DFT results

TaVO₅ (space group P2₁/m), +2.4% biaxial strain in the (001) plane by PBE+D3(BJ) → unit-cell edge length a 6.631 Å, cell length b 3.844 Å, unit-cell parameter c 6.845 Å, D_calc 5.937 g/cc, mean NN distance 1.803 Å, minimum first-shell distance around O 1.585 Å
In₃AlB₂N₆ (space group P31m) by PBEsol (remark: doubtful: it includes the strain energy of another functional's geometry) → formation energy per atom -0.17 eV per atom
MgCu2 (space group I4/mmm) by WC → electronic density of states near the Fermi level (within about 0.2 eV) 0.306 states/eV per atom, avg. Fermi velocity v_F 10.50 10⁵ m/s
Na₅Cl₄Br (space group R3̄m), +2.4% biaxial strain in the (0001) plane, other dimensions held by PBEsol → calculated minimum vertical band gap 4.091 eV
SnSi₇ (space group P4̄3m), -0.5% biaxial strain in the (001) plane by PBE → cell volume per atom 22.0 Å^3/atom
MnAl₂O₄ spinel, -1.6% biaxial strain in the (001) plane by r²SCAN → largest atomic spin magnetic moment 4.433 Bohr magnetons, elastic strain energy 4.291 meV atom⁻¹, average in-plane stress (tensile positive) -4.245 GPa; vs measured: unstrained MnAl2O4 (spinel, Fd-3m): ordered moment 3.7 μB (for Mn, neutron diffraction)
K₃Bi (space group Fm3̄m), at 2 GPa by LDA (remark: doubtful) → hole conductivity effective mass (directional harmonic mean) 0.729 m_e
BiSb₃Se₃Te₃, isolated sheet by PBEsol (remark: doubtful) → conduction band minimum below the vacuum level 4.74 eV
HfSnO₄ (space group Cmmm), -2.25% biaxial strain in the (001) plane, other dimensions held by PBEsol (remark: without LO-TO splitting) → highest Γ-point phonon frequency 819 1/cm
Sr₂ZrTiO₆ (space group Amm2), started as Cm by PBEsol → formation energy per atom -3.51 eV per atom
monoclinic WO3 (space group P21/c), +2% uniaxial strain along [010] by PBEsol → unit-cell edge length a 7.622 Å, cell length b 7.648 Å, unit-cell parameter c 7.657 Å, D_calc 6.900 g/cc, mean NN distance 1.811 Å, minimum first-shell distance around W 1.806 Å; vs measured: WO3 (monoclinic, P21/c): a = 7.297, b = 7.528, c = 7.68 Å (powder, P21/n setting, XRD Rietveld refinement, on the paper's own axes); unstrained WO3 (P21/c): density 7.16 g/cm³
B3N2Sb (space group P3m1) by PBEsol → electronic density of states near the Fermi level (within about 0.2 eV) 0.169 states/eV per atom
orthorhombic ZnSb (space group Pbca), -1% uniaxial strain along [100] by r²SCAN → unit-cell edge length a 6.155 Å, cell length b 7.752 Å, unit-cell parameter c 8.158 Å, D_calc 6.387 g/cc, mean NN distance 2.662 Å, minimum first-shell distance around Zn 2.660 Å; vs measured: ZnSb (orthorhombic ZnSb, Pbca): a = 6.162 Å (single crystal, 9 K, single-crystal XRD, on the paper's own axes); unstrained ZnSb (Pbca): density 6.33 g/cm³ (300 K)
1T'-TaTe₂ (space group C2/m), -4.5% uniaxial strain along [100] by PBE → calculated band gap E_g 0.00 eV; vs measured: unstrained TaTe2 (C2/m): band gap 0 eV (metallic, no gap)
FeCoNi2 (space group Pmmm) by revPBE → net spin moment 1.40 μB/atom
ZnGa₂Se₄ (space group Aem2) by PBE+D3(BJ) → ΔE relative to the I4̄ configuration 11.32 meV atom⁻¹
BiSbTe₃ (space group R3m), at 8 GPa by r²SCAN → electronic density of states near the Fermi level (within about 0.2 eV) 0.476 states/eV per atom
Hf2SnSiO8 (space group I-4m2) by PBEsol → calculated band gap E_g 3.30 eV
Rb6ScAlO6 (space group Cm) by LDA → electron effective mass m* 0.42 m_e
AgVTe₃O₁₂ (space group P2) by PBE+U → cell volume per atom 13.6 Å^3/atom
gamma-P₃N₅, at 2 GPa by rev-vdW-DF2 → cell volume per atom 9.3 Å^3/atom; vs measured: P3N5 (Imm2) at ambient pressure: volume 9.25 Å³/atom (diffraction)
InGaN₂ (space group P3m1), -2.4% uniaxial strain along [1-100] by PBE → cell volume per atom 13.7 Å^3/atom
SnZn2Se2Te (space group P3m1) by LDA (remark: doubtful: it relaxed to a cell whose proportions differ from the given one's by over 8%) → electronic density of states near the Fermi level (within about 0.2 eV) 0.171 states/eV per atom
Zn₂SnGeO₆ (space group R3), -2% biaxial strain in the (0001) plane by rigid-ion Morse (force field) → cell volume per atom 10.2 Å^3/atom
MnFeP₂Se₆, isolated sheet, on the lattice of MnFeP2S6 by optB86b-vdW → conduction band minimum below the vacuum level 4.12 eV
KLiHI (space group P4mm), +1.5% biaxial strain in the (100) plane by HSE06@PBE → calculated minimum vertical band gap 4.669 eV
Cd₂SbBr (space group P3m1), at 8 GPa by PBE+D3(BJ) → D_calc 7.129 g/cc, mean NN distance 2.777 Å, minimum first-shell distance around Br 2.658 Å, longest center-to-vertex distance in the Br coordination polyhedron 2.921 Å, dilatation ΔV/V -17.63 %
GaAl₃As₄ (space group Cm) by LDA (remark: doubtful) → static ε_r 12.2
Mg₅Zn₃S₈ (space group R3m), at 5 GPa by MACE-MPA-0 (machine-learned potential) → cell volume per atom 16.5 Å^3/atom
Gd₃Hf₂AuBi₃ (space group P6₃/mcm) by PBE+U → largest atomic spin magnetic moment 6.980 Bohr magnetons
NbTaN2 (space group P-3m1) by PBEsol → electronic density of states near the Fermi level (within about 0.2 eV) 0.262 states/eV per atom, avg. Fermi velocity v_F 4.447 10⁵ m/s
SiGe₅N₈ (space group I4̄) by HSE06@PBE → calculated minimum vertical band gap 3.493 eV